Within r2SCAN+rVV10, BAs [P63/mmc] (+0.5% biaxial strain in the (0001) plane) is found to have a mean atomic volume of 18.6 Å³/atom. When unstrained BAs (F-43m) is measured, the volume is 13.63 Å³/atom (diffraction). Within DFT (PBEsol), tetragonal BaCaHf2O6 [#123] is found to have a mean atomic volume of 13.9 Å³/atom.